Computed values

[r²SCAN+rVV10] CoCuS₂ (space group P2₁/m): volume = 15.8 Å³/atom
[vdW-DF2] bismuthinite (Bi2S3) (space group Pnma): volume = 28.8 Å³/atom; vs measured: volume 25.11 Å³/atom (diffraction)
[rVV10] In₃Te₄ (space group R-3m), uniaxial strain ε = -0.75% along [1-100]: volume = 32.3 Å³/atom
[HSE06] ScW2Si2 (space group P4/mbm): volume = 15.2 Å³/atom
[vdW-DF2] NbZrGe (space group P4/nmm): volume = 20.0 Å³/atom
[Stillinger-Weber (force field)] Zn5S2SeTe2 (space group Cm), +1% biaxial strain in the (001) plane: volume = 24.1 Å³/atom
[r²SCAN+rVV10] Mn₂Ge (space group P6₃/mmc), biaxially strained by -1% in the (0001) plane: volume = 13.3 Å³/atom
[PET-OMat-S+D3(BJ) (machine-learned potential)] ordered In₀.₅Al₀.₅P (space group P3m1), uniaxial strain ε = -2.25% along [0001]: volume = 22.5 Å³/atom
[PBEsol] WNbSiC₃ (space group P3m1), biaxially strained by -1.6% in the (10-10) plane: volume = 12.0 Å³/atom
[r²SCAN+D3(BJ)] NbLiO₃ (space group P-1): volume = 12.1 Å³/atom; vs measured: NbLiO3 (R3c): volume 10.62 Å³/atom (293 K, diffraction)
[SevenNet-l3i5 (machine-learned potential)] PdFeP (space group P4/nmm): volume = 12.5 Å³/atom
[PET-MAD-S 1.6+D3(BJ) (machine-learned potential)] Bi₂STeI₂ (space group P3m1): volume = 35.2 Å³/atom